Ti3W3Al2C4 in P-3m1 by PET-OMat-S (machine-learned potential) → mean atomic volume 12.5 Å³ per atom
rubidium fluoride in Fm-3m, No. 225, uniaxial strain ∥ [110]: +1% by PET-MAD-S 1.6 (machine-learned potential) → mean atomic volume 22.3 Å³ per atom [experimental value: unstrained RbF (Fm-3m): volume = 22.43 Å³/atom (diffraction)]
NbMo3S8 in Pm, No. 6 by PBE+D3(BJ) → mean atomic volume 17.8 Å³ per atom
Ga2AlN3 in P3m1, No. 156, +2% biaxial strain parallel to (0001) by DFT (PBEsol) → mean atomic volume 11.4 Å³ per atom
Mg2SSe in R3m, No. 160 by SCAN → mean atomic volume 24.2 Å³ per atom
Ga2PAs in Cmm2, No. 35 by DFT (PBEsol) → mean atomic volume 21.3 Å³ per atom
aktashite (Cu6Hg3As4S12), uniaxial strain ∥ [0001]: +1.5% by MACE-MPA-0+D3(BJ) (machine-learned potential) → mean atomic volume 20.3 Å³ per atom [experimental value: unstrained Cu6Hg3As4S12 (R3): volume = 20.31 Å³/atom (diffraction)]
cubic zinc hexafluorozirconate by MACE-MPA-0 (machine-learned potential) → mean atomic volume 17.2 Å³ per atom
Nd2Au2GaBi in P-6m2, No. 187 by DFT (PBEsol) → mean atomic volume 24.0 Å³ per atom
LiCu3 in I4/mmm, No. 139 by r2SCAN meta-GGA → mean atomic volume 11.6 Å³ per atom
ThRh2 in P63/mmc, at 1.5 GPa by r2SCAN+SOC → mean atomic volume 18.7 Å³ per atom [experimental value: ThRh2 (P63/mmc) at ambient pressure: volume = 18.09 Å³/atom (diffraction)]
Cs2AuAlI6 in P4/mmm, No. 123 by PET-OMAD-S (machine-learned potential) → mean atomic volume 37.3 Å³ per atom
CaCuSnO4 in I4mm, No. 107 by MACE-MPA-0 (machine-learned potential) → mean atomic volume 12.2 Å³ per atom
InH2F in P4/mmm, No. 123, uniaxial strain ∥ [001]: +0.75% by r2SCAN meta-GGA → mean atomic volume 15.2 Å³ per atom
2H-WSSe in P63mc by GFN1-xTB (tight binding) → mean atomic volume 17.8 Å³ per atom
K2RbScCl6 in Fm-3m, No. 225 by DFT (PBEsol) → mean atomic volume 32.8 Å³ per atom
MoNi in P-6m2, No. 187 by DFT-LDA → mean atomic volume 12.6 Å³ per atom
CoNiSi2 in P2_1, No. 4, uniaxial strain ∥ [001]: +3% by DFT (PBE) → mean atomic volume 11.2 Å³ per atom
SnSiWO6 in R3, No. 146, uniaxial strain ∥ [0001]: +1.5% by DFT (PBE) → mean atomic volume 13.4 Å³ per atom
L12 Fe3Ga in Pm-3m, No. 221 by DFT (PBEsol) → mean atomic volume 11.8 Å³ per atom [experimental value: volume = 12.45 Å³/atom (diffraction)]
La2ScLuO6 in Pm, No. 6 by SevenNet-0 (machine-learned potential) → mean atomic volume 14.7 Å³ per atom
In2GaAlN4 in Pm, No. 6 by GFN1-xTB (tight binding) → mean atomic volume 14.9 Å³ per atom
BST50 in P4/mmm, No. 123 by r2SCAN meta-GGA → mean atomic volume 12.4 Å³ per atom
ZrNi4Zn in F-43m, No. 216, +0.8% biaxial strain parallel to (110) by DFT (PBEsol) → mean atomic volume 12.6 Å³ per atom